We ran PET-OMat-S (machine-learned potential) on Ni6Zn2C (Fm-3m) and found that its cell volume per atom is 10.8 Å^3/atom.
We ran PBEsol on Ba2AgAs (R-3m) and found that its cell volume per atom is 37.9 Å^3/atom.
When NaGaI4 (I-4) is calculated with r2SCAN, the cell volume per atom is 46.8 Å^3/atom.
When Ga5Al3TeSe7 (P3m1) (under biaxial strain of -1.5% in the (0001) plane) is calculated with HSE06+D3(BJ), the cell volume per atom is 23.8 Å^3/atom.
When BeZn5S3Te3 (P3m1) is calculated with PET-OMAD-S (machine-learned potential), the cell volume per atom is 22.5 Å^3/atom.
When MoRu2 (P-6m2) is calculated with PET-OMAD-S (machine-learned potential), the cell volume per atom is 14.0 Å^3/atom.
When In5N4As (I-4m2) is calculated with HSE12s, the cell volume per atom is 17.4 Å^3/atom.
When Ti2Ru6B (Fm-3m) is calculated with HSE06, the cell volume per atom is 13.2 Å^3/atom.
When CaGe4O9 (C2) is calculated with LDA, the cell volume per atom is 11.6 Å^3/atom.
When ScAl2N3 (Immm) is calculated with PBEsol, the cell volume per atom is 9.4 Å^3/atom.
When Zr2Au4ZnAl (P-3m1) is calculated with PBEsol, the cell volume per atom is 18.0 Å^3/atom.
When vacancy-ordered double perovskite Cs2TeBr6 (Fm-3m) is calculated with r2SCAN, the cell volume per atom is 37.6 Å^3/atom. Experimentally, it has a volume of 35.71 Å³/atom (diffraction).
We ran r2SCAN on CdAl4P4Se (R3m) and found that its cell volume per atom is 21.8 Å^3/atom.
We ran HSE06 on Sc4LiMg (P-1) and found that its cell volume per atom is 23.5 Å^3/atom.
We ran PBEsol on NiPt3Co4 (C222) and found that its cell volume per atom is 12.4 Å^3/atom.
When MnAu7 (I4/mmm) is calculated with r2SCAN-L, the cell volume per atom is 17.8 Å^3/atom.
We ran r2SCAN on NbPtGa (F-43m) (+2% uniaxial strain along [001]) and found that its cell volume per atom is 18.3 Å^3/atom.
We ran rev-vdW-DF2 on PtIr (Pmmn) and found that its cell volume per atom is 14.9 Å^3/atom.
We ran LDA on KLaTi2O6 (C2/m) and found that its cell volume per atom is 16.3 Å^3/atom.
When Zr2NS (P63/mmc) is calculated with LDA, the cell volume per atom is 14.3 Å^3/atom.
We ran r2SCAN on Co5Pd (P-3m1) and found that its cell volume per atom is 11.6 Å^3/atom.
When Na2ZnSiS2Se2 (Fmm2) is calculated with PBEsol, the cell volume per atom is 23.9 Å^3/atom.
When HfAuGa (F-43m) is calculated with r2SCAN, the cell volume per atom is 20.0 Å^3/atom.
We ran r2SCAN on MgMnC2O6 (R-3) (under biaxial strain of -0.5% in the (10-10) plane) and found that its cell volume per atom is 9.7 Å^3/atom.
We ran LDA on Sc2MoAl2Ga (C2/m) and found that its cell volume per atom is 16.9 Å^3/atom.
When Mg4Pt3AuGa2 (C2) (+1% biaxial strain in the (001) plane) is calculated with PBEsol, the cell volume per atom is 17.8 Å^3/atom.
When LaZnSi (P-6m2) is calculated with PET-OMAD-S (machine-learned potential), the cell volume per atom is 21.6 Å^3/atom.
When La2NiZn (Amm2) (pressure: 3 GPa) is calculated with PBEsol, the cell volume per atom is 22.6 Å^3/atom.
When SnSi5C6 (P31m) is calculated with r2SCAN, the cell volume per atom is 11.1 Å^3/atom.
We ran SCAN+rVV10 on Na2ZnSiTe4 (I-4) and found that its cell volume per atom is 31.8 Å^3/atom.
We ran HSE06 on ErMn2Si2 (I4/mmm) (remark: doubtful) and found that its cell volume per atom is 18.4 Å^3/atom.
We ran PBEsol on carborundum (Imm2) (under biaxial strain of +3% in the (001) plane) and found that its cell volume per atom is 11.8 Å^3/atom. In experiments on unstrained SiC (R3m), the volume is 10.34 Å³/atom (diffraction).